Hf5TaC4 (C2/m), (100) surface by r2SCAN → WF 3.37 eV
K₂PbSnIBrCl₄ (P1̄), (011̄) face by r2SCAN+rVV10 → surface energy per unit area 0.25 J/m²
BiPO4 (P21/m) by r2SCAN+D4 → V/N 13.3 Å^3/atom [measured: volume = 13.44 Å³/atom (diffraction)]
zinc-blende BP (F-43m) by evGW0 from r2SCAN → minimum vertical QP gap in eigenvalue-only self-consistent GW with fixed W (evGW0) 4.61 eV [measured: BP (F-43m): smallest direct gap = 4.25 eV (film, photo- and electroreflectance)]
Ba₃TiO₄(O₂) (I4/mcm) by r2SCAN → bulk modulus B 72 GPa
LiNi₂ScO₄ (Cmmm), (021) face by r2SCAN (remark: on (021), next to Ni and O) → Ea(H₂(g) dissociative adsorption, r2SCAN) 0.46 eV, H₂ dissociation barrier relative to the adsorbed molecule at the r2SCAN level 0.57 eV, r2SCAN transition-state energy for H₂ dissociation 0.46 eV, EFS(H₂ dissociation, adjacent fragments, r²SCAN) 0.22 eV
Li2BaGeTe4 (I-42m) by HSE06+D3 → magnetization M 0.00 μB/atom
Cs₂NaGdH₂F₄ (P3̄m1) by HSE06 (remark: the magnetic order is undecided) → largest atomic magnetic moment 6.86 μB, magnetisation μ0M 0.41 T, magnetic energy difference ΔE = E_other − EFM (lowest-energy other order) 0.0 meV per magnetic atom
PrAgTe₂ (P4̄2₁m) by r2SCAN+rVV10 → bulk modulus B 40 GPa
TiTa₃S₆ (P6₃22) by r2SCAN+rVV10 (remark: the magnetic order is undecided) → magnetization M 0.10 μB/atom
Yb₄Al₂Sb₂Se₃ (R3̄m) by HSE06 → calculated smallest valence-to-conduction band separation at the same k-point 1.54 eV
AgAu₂ (P3̄m1), (011̄1) face by r2SCAN → surface energy per unit area 0.89 J/m²